Calculated properties

Compound; Space group; System; Method; Ionization potential [eV]; experimental value
TiO2 (titanium oxide); Pnma, #62; (010) surface plane, film 7.5 angstroms in thickness; DFT-HSE06; 8.78; TiO2 (anatase, I41/amd): ionisation energy = 7.3 eV (valence band maximum relative to vacuum)
ordered Sn0.5Ge0.5Se2; -; nanosheet; DFT-PBE; 5.81; -
CdO (cadmium oxide); -; (10-10)-cut slab, film thickness ~12 Å; vdW-DF-C09; 5.51; -
cristobalite-type AlPO4; I-4; (100) surface, 5.1 Å film; DFT-PBE; 8.39; -
ordered AlP0.5As0.5; R3m, #160; (11-20) surface plane, film 9.9 angstroms in thickness; revTPSS; 5.55; -
ZrSn2S6 (zirconium tin sulfide); -; nanosheet; DFT-PBE; 6.66; -
orthorhombic SnSe; Pnma, #62; nanosheet, 3-layer; LAK; 4.45; SnSe (orthorhombic (GeS-type, Pnma)): ionisation energy = 4.92 eV ((100) face, XPS secondary cut-off)
ZrSSe; P-3m1, #164; nanosheet, 2-layer; rev-vdW-DF2; 6.07; -